{"compound": "beta-cristobalite SiO2", "space_group": "I-42d", "system": "+2.4% biaxial strain in the (100) plane", "method": "r²SCAN", "volume [A^3/atom]": 15.9, "expt.": "unstrained SiO2 (P3221): volume 13.03 Å³/atom (diffraction)"}
{"compound": "ZrVMo2N4", "space_group": "P2/m", "system": "P2/m chemical order, 67% hetero-pairs", "method": "r²SCAN", "volume [A^3/atom]": 10.2}